Computed values

formula & space group & method & result & measured \\
\hline
Cu$_2$ZnO$_4$ & I4$_1$/amd & HSE06 & theoretical min. direct gap 2.52 eV; crystal density 5.45 g cm⁻³; energy relative to competing phases 146 meV/atom & - \\
Ga$_3$O$_3$N & R$\bar{3}$m & HSE06 & theoretical min. direct gap 3.39 eV; theoretical band gap with SOC 3.39 eV & - \\
Rh$_3$InSnSe$_2$ & R$\bar{3}$m & HSE06 & theoretical min. direct gap 0.54 eV & - \\
cubic BaSnO3 & Pm-3m & HSE06 & theoretical min. direct gap 3.05 eV; theoretical band gap with SOC 2.61 eV; crystal density 7.21 g cm⁻³; energy relative to competing phases -27 meV/atom & smallest direct gap 3.1 eV (cubic perovskite, single crystal, optical transmission), band gap 3.17 eV (cubic perovskite, single crystal, 5 K, optical absorption), density 7.24 g/cm³ (cubic, 298 K) \\
AgC$_3$O$_5$N$_5$ & P2$_1$/c & HSE06 & theoretical min. direct gap 2.68 eV; theoretical band gap with SOC 2.66 eV & - \\
Cd$_2$Si$_2$AsP$_3$ & C2 & HSE06 & theoretical min. direct gap 1.92 eV; crystal density 4.26 g cm⁻³; energy relative to competing phases 4 meV/atom & - \\
ScGaO$_3$ & C2/m & HSE06 & theoretical min. direct gap 5.31 eV; theoretical band gap with SOC 5.31 eV & - \\
Cd5Te4Se & P3m1 & HSE06+D3 & theoretical min. direct gap 1.23 eV; theoretical band gap with SOC 0.94 eV; crystal density 5.92 g cm⁻³; energy relative to competing phases 16 meV/atom & Cd5Te4Se (alloy, F-43m): band gap 1.43 eV (photoluminescence) \\
BaCu$_2$ZnSe$_3$ & P4$_2$/mmc & HSE06 & theoretical min. direct gap 0.42 eV & - \\
Tl2Ti4O9 & C2/m & HSE06 & theoretical min. direct gap 4.14 eV; theoretical band gap with SOC 3.91 eV; crystal density 5.71 g cm⁻³; energy relative to competing phases -2 meV/atom & - \\
MgZn4O5 & P3m1 & HSE06 & theoretical min. direct gap 2.72 eV & Zn0.8Mg0.2O (alloy, Fm-3m): smallest direct gap 4.73 eV (film, abstract says band gap) \\
YSI & Pmmn & HSE06 & theoretical min. direct gap 3.46 eV; theoretical band gap with SOC 3.22 eV & - \\
AlTi$_2$O$_5$ & Cmcm & HSE06 & theoretical min. direct gap 0.54 eV & - \\
Cd$_3$Se$_2$S & Cc & HSE06 & theoretical min. direct gap 1.65 eV; theoretical band gap with SOC 1.55 eV & - \\
Ti$_3$Sn$_2$O$_{10}$ & Cmm2 & HSE06 & theoretical min. direct gap 3.46 eV; theoretical band gap with SOC 3.46 eV; crystal density 5.45 g cm⁻³; energy relative to competing phases 46 meV/atom & - \\
Ga$_2$Se$_5$ & C2/m & HSE06 & theoretical min. direct gap 2.08 eV & - \\
La$_3$SbO$_7$ & Cmcm & HSE06 & theoretical min. direct gap 4.97 eV; theoretical band gap with SOC 4.61 eV & - \\
ScMoO4 & P-1 & PBE0 & theoretical min. direct gap 2.77 eV; crystal density 4.98 g cm⁻³ & - \\
HgGa$_4$Sb$_4$Te & R3m & HSE06 & theoretical min. direct gap 0.45 eV; theoretical band gap with SOC 0.18 eV; crystal density 6.04 g cm⁻³; energy relative to competing phases 7 meV/atom & - \\
ScTeI & Pmmn & HSE06 & theoretical min. direct gap 1.37 eV; theoretical band gap with SOC 1.08 eV & - \\
berlinite-type GaPO$_4$ & - & HSE06 & theoretical min. direct gap 6.83 eV & band gap 7.1 eV \\
PbSnO$_4$ & Cmmm & HSE06 & theoretical min. direct gap 1.41 eV; theoretical band gap with SOC 1.38 eV; crystal density 8.36 g cm⁻³; energy relative to competing phases 17 meV/atom & - \\
NaLaScSbO$_6$ & Pc & HSE06 & theoretical min. direct gap 5.79 eV; crystal density 5.62 g cm⁻³; energy relative to competing phases 10 meV/atom & - \\
Sr5Ta4O15 & P-3m1 & HSE06 & theoretical min. direct gap 4.61 eV; crystal density 7.27 g cm⁻³; energy relative to competing phases 15 meV/atom & band gap 4.51 eV (powder, optical absorption) \\